Q: What does r²SCAN give for HfZrSi$_3$ (Cc, monoclinic) (-1.2% biaxial strain in the (001) plane)?
A: The cell parameter a is 5.430 Å, the unit-cell edge length b is 13.13 Å, the unit-cell edge length c is 5.241 Å, the density ρ is 7.316 g/cc, the mean nearest-neighbor separation is 2.569 Å and the shortest Si–X distance (X in the first shell) is 2.451 Å.

Task: estimate the PBE+D3(BJ) result for BiSbTe$_3$ (Cm, monoclinic) (at 1 GPa).
Answer: cell parameter a 15.27 Å, unit-cell edge length b 4.252 Å, unit-cell edge length c 9.521 Å, density ρ 7.684 g/cc, mean nearest-neighbor separation 2.942 Å and shortest Sb–X distance (X in the first shell) 2.880 Å

Task: estimate the PBE result for ScZnInO4 (R3m) (+2% biaxial strain in the (0001) plane).
Answer: cell parameter a 3.506 Å, unit-cell edge length c 26.42 Å, density ρ 5.122 g/cc, mean nearest-neighbor separation 2.070 Å, shortest Zn–X distance (X in the first shell) 1.996 Å and longest Zn bond length in the first coordination shell 2.089 Å

Q: What does PBEsol give for Ba$_5$P$_4$ (Pnma, orthorhombic) (+0.8% uniaxial strain along [001])?
A: The cell parameter a is 8.268 Å, the unit-cell edge length b is 16.39 Å, the unit-cell edge length c is 8.445 Å, the density ρ is 4.704 g/cc, the mean nearest-neighbor separation is 2.982 Å and the shortest Ba–X distance (X in the first shell) is 3.161 Å.
As measured, Ba5P4 (Pnma) has a = 8.33, b = 16.503, c = 8.405 Å (diffraction, on the paper's own axes).

Q: What does PBE give for CrFeP (Pnma, orthorhombic)?
A: The cell parameter a is 5.809 Å, the unit-cell edge length b is 3.556 Å and the unit-cell edge length c is 6.565 Å.
In experiments on it, a = 5.833, b = 3.569, c = 6.658 Å (diffraction, on the paper's own axes).

Task: estimate the PBE result for manganese sulfide (I-4m2, tetragonal) (-0.75% biaxial strain in the (001) plane).
Answer: cell parameter a 3.883 Å, unit-cell edge length c 5.434 Å, density ρ 3.526 g/cc, mean nearest-neighbor separation 2.370 Å, shortest Mn–X distance (X in the first shell) 2.370 Å and longest Mn bond length in the first coordination shell 2.370 Å
As measured, unstrained MnS (α, cubic, Fm-3m) has a density of 4 g/cm³ (298 K).

Q: What does PBEsol give for silver nitrate (R3c, rhombohedral)?
A: The cell parameter a is 5.094 Å, the unit-cell edge length c is 16.95 Å, the density ρ is 4.443 g/cc, the mean nearest-neighbor separation is 1.491 Å, the shortest N–X distance (X in the first shell) is 1.263 Å and the longest N bond length in the first coordination shell is 1.263 Å.
Measurements on AgNO3 (R3c) find a = 5.16, c = 16.58 Å (diffraction structure determination). Measurements on AgNO3 (orthorhombic, Pbca) find a density of 4352 kg/m³, or 4.352 g/cm³ (293 K).

Q: What does PBEsol give for Si$_3$Ge$_3$N$_8$ (R3, rhombohedral)?
A: The cell parameter a is 9.409 Å, the unit-cell edge length c is 5.778 Å, the density ρ is 4.658 g/cc, the mean nearest-neighbor separation is 1.771 Å, the shortest Si–X distance (X in the first shell) is 1.738 Å and the longest Si bond length in the first coordination shell is 1.793 Å.

Q: What does PBE give for BaSrHfTiO$_6$ (Pmmm, orthorhombic) (+0.5% biaxial strain in the (001) plane)?
A: The cell parameter a is 4.130 Å, the unit-cell edge length b is 5.793 Å, the unit-cell edge length c is 5.749 Å, the density ρ is 6.608 g/cc, the mean nearest-neighbor separation is 2.186 Å and the shortest Hf–X distance (X in the first shell) is 2.065 Å.

Q: What does PBE give for CsO3Cl (R3m) (+1.5% biaxial strain in the (11-20) plane)?
A: The cell parameter a is 6.539 Å, the density ρ is 3.270 g/cc, the mean nearest-neighbor separation is 1.867 Å, the shortest Cl–X distance (X in the first shell) is 1.510 Å, the longest Cl bond length in the first coordination shell is 1.511 Å and the out-of-plane strain normal to (11-20) is -1.035 %.
When unstrained CsO3Cl (R3m) is measured, a = 6.424, c = 8.254 Å and the density is 3.57 g/cm³.

Q: What does PBE+U give for Tb$_8$Gd$_4$Co$_5$Bi (Immm, orthorhombic)?
A: The cell parameter a is 9.496 Å, the unit-cell edge length b is 9.581 Å and the unit-cell edge length c is 9.980 Å.

Task: estimate the PBE result for ZrWP2O2 (Cm).
Answer: cell parameter a 17.06 Å, unit-cell edge length b 3.753 Å, unit-cell edge length c 7.374 Å, density ρ 5.396 g/cc, mean nearest-neighbor separation 2.082 Å and conventional unit cell angle β 105.8 degrees

Q: What does PBE+D3(BJ) give for mercuric oxide (Imm2, orthorhombic)?
A: The cell parameter a is 3.766 Å and the unit-cell edge length b is 4.043 Å.
Experimentally, it has a = 3.311, b = 5.526, c = 3.526 Å (diffraction, on the paper's own axes).

Task: estimate the PBE+D3(BJ) result for ZrReS$_4$ (P-6m2, hexagonal) (-0.5% biaxial strain in the (0001) plane).
Answer: cell parameter a 3.362 Å, unit-cell edge length c 11.77 Å, density ρ 5.848 g/cc, mean nearest-neighbor separation 2.472 Å, shortest Zr–X distance (X in the first shell) 2.531 Å and longest Zr bond length in the first coordination shell 2.531 Å

Task: estimate the rVV10 result for BaSnO$_2$ (Cmc2$_1$, orthorhombic) (remark: doubtful).
Answer: cell parameter a 5.238 Å and average Ba-site bond length (4 nearest neighbors) 2.731 Å

Q: What does LDA give for CoNiAl2 (P4/mmm) (at 4 GPa)?
A: The cell parameter a is 2.780 Å, the unit-cell edge length c is 5.656 Å, the density ρ is 6.518 g/cc, the mean nearest-neighbor separation is 2.416 Å, the shortest Ni–X distance (X in the first shell) is 2.433 Å and the longest Ni bond length in the first coordination shell is 2.433 Å.

Task: estimate the PBEsol result for Cr3Ge (Pm-3m).
Answer: cell parameter a 3.616 Å, density ρ 8.027 g/cc, mean nearest-neighbor separation 2.557 Å, shortest Cr–X distance (X in the first shell) 2.557 Å and longest Cr bond length in the first coordination shell 2.557 Å
When Cr3Ge (cubic, Pm-3n) is measured, the density is 7.68 g/cm³ (theoretical).

Q: What does PBEsol give for ThDy (Pm-3m, cubic) (remark: not the ground state)?
A: The cell parameter a is 3.898 Å, the density ρ is 11.06 g/cc and the mean nearest-neighbor separation is 3.376 Å.

Task: estimate the PBEsol result for HfNb$_2$TiC$_4$ (C2/m, monoclinic) (-1.2% biaxial strain in the (001) plane).
Answer: cell parameter a 10.33 Å, unit-cell edge length b 3.110 Å, unit-cell edge length c 5.484 Å, density ρ 8.813 g/cc, mean nearest-neighbor separation 2.190 Å and shortest Hf–X distance (X in the first shell) 2.235 Å

Task: estimate the PBEsol result for Ta$_5$Ni (Cmmm, orthorhombic) (at 7.5 GPa).
Answer: cell parameter a 3.270 Å, unit-cell edge length b 13.10 Å, unit-cell edge length c 4.473 Å, density ρ 16.70 g/cc, mean nearest-neighbor separation 2.685 Å and average Ta-site bond length (14 nearest neighbors) 2.936 Å

Q: What does PBEsol give for MgZnSe$_2$ (R3m, rhombohedral) (at 1.5 GPa)?
A: The cell parameter a is 4.048 Å, the unit-cell edge length c is 19.97 Å, the density ρ is 4.352 g/cc, the mean nearest-neighbor separation is 2.454 Å, the shortest Se–X distance (X in the first shell) is 2.423 Å and the longest Se bond length in the first coordination shell is 2.553 Å.

Task: estimate the r²SCAN+D3(BJ) result for Be4I5Br3 (P1) (at 1 GPa).
Answer: cell parameter a 6.723 Å, unit-cell edge length b 6.737 Å, unit-cell edge length c 8.114 Å, density ρ 4.279 g/cc, mean nearest-neighbor separation 2.278 Å and shortest Be–X distance (X in the first shell) 2.186 Å

Task: estimate the PBE result for α-zinc phosphide (P4$_2$/nmc, tetragonal) (-1% uniaxial strain along [110]).
Answer: cell parameter a 8.098 Å, unit-cell edge length c 11.47 Å, density ρ 4.560 g/cc, mean nearest-neighbor separation 2.365 Å, shortest Zn–X distance (X in the first shell) 2.337 Å and longest Zn bond length in the first coordination shell 2.620 Å
When unstrained Zn3P2 (P42/nmc) is measured, the density is 4.55 g/cm³ (288 to 298 K). When unstrained Zn3P2 (tetragonal, Zn3P2 type (D5_9), P42/nmc) is measured, a = 8.113, c = 11.47 Å (single crystal, single-crystal X-ray diffraction).

Task: estimate the PBE result for Na$_2$TaNbO$_6$ (R3, rhombohedral).
Answer: cell parameter a 5.376 Å, unit-cell edge length c 15.88 Å, density ρ 5.212 g/cc, mean nearest-neighbor separation 2.006 Å, shortest Nb–X distance (X in the first shell) 1.910 Å and longest Nb bond length in the first coordination shell 2.130 Å

Q: What does PBE give for hexagonal Mg$_2$Ni (at 10 GPa)?
A: The cell parameter a is 4.994 Å, the unit-cell edge length c is 12.70 Å, the density ρ is 3.898 g/cc, the mean nearest-neighbor separation is 2.548 Å, the shortest Ni–X distance (X in the first shell) is 2.497 Å and the longest Ni bond length in the first coordination shell is 2.588 Å.
In experiments on Mg2Ni (Mg2Ni type, P6222) at ambient pressure, the density is 3.46 g/cm³. In experiments on Mg2Ni (hexagonal Mg2Ni, P6222) at ambient pressure, a = 5.223, c = 13.3 Å (polycrystal, microcrystalline).

Q: What does PBE give for ZrTa$_4$C$_5$ (R-3m, rhombohedral) (at 5 GPa)?
A: The cell parameter a is 3.178 Å, the unit-cell edge length c is 38.97 Å, the density ρ is 12.79 g/cc, the mean nearest-neighbor separation is 2.237 Å, the shortest Ta–X distance (X in the first shell) is 2.227 Å and the longest Ta bond length in the first coordination shell is 2.242 Å.

Task: estimate the PBEsol result for LiAgFeTe2 (C2/m) (at 1.5 GPa) (remark: not the ground state).
Answer: cell parameter a 7.569 Å, unit-cell edge length b 7.491 Å, unit-cell edge length c 5.296 Å, density ρ 5.842 g/cc, mean nearest-neighbor separation 2.657 Å and shortest Li–X distance (X in the first shell) 2.662 Å

Task: estimate the r²SCAN+D3(BJ) result for Cd$_2$ZnCl$_6$ (P-3m1, trigonal) (+3% uniaxial strain along [11-20]).
Answer: cell parameter a 3.717 Å, unit-cell edge length c 17.39 Å, density ρ 3.932 g/cc, mean nearest-neighbor separation 2.548 Å, shortest Cl–X distance (X in the first shell) 2.436 Å and longest Cl bond length in the first coordination shell 2.639 Å

Q: What does PBEsol give for Ni4Cu3In7 (P3m1) (remark: doubtful)?
A: The cell parameter a is 3.478 Å, the unit-cell edge length c is 25.46 Å, the density ρ is 7.650 g/cc and the mean nearest-neighbor separation is 2.652 Å.

Task: estimate the r²SCAN result for MgZnO$_2$ (P-3m1, trigonal).
Answer: cell parameter a 2.996 Å, unit-cell edge length c 14.68 Å, density ρ 5.312 g/cc, mean nearest-neighbor separation 2.113 Å, shortest Mg–X distance (X in the first shell) 2.097 Å and longest Mg bond length in the first coordination shell 2.112 Å

Q: What does PBE give for MgZn2-type ZrOs$_2$ (at 4.5 GPa)?
A: The cell parameter a is 5.197 Å, the unit-cell edge length c is 8.552 Å, the density ρ is 15.66 g/cc and the mean nearest-neighbor separation is 2.706 Å.
Experiment gives ZrOs2 (MgZn2 type (C14), P63/mmc) at ambient pressure a = 5.189, c = 8.526 Å.

Q: What does PBEsol give for Cd$_3$ZnS$_2$Se$_2$ (R3m, rhombohedral) (-3% biaxial strain in the (11-20) plane)?
A: The cell parameter a is 4.060 Å, the unit-cell edge length c is 39.65 Å, the density ρ is 5.336 g/cc, the mean nearest-neighbor separation is 2.461 Å, the shortest Se–X distance (X in the first shell) is 2.575 Å and the longest Se bond length in the first coordination shell is 2.591 Å.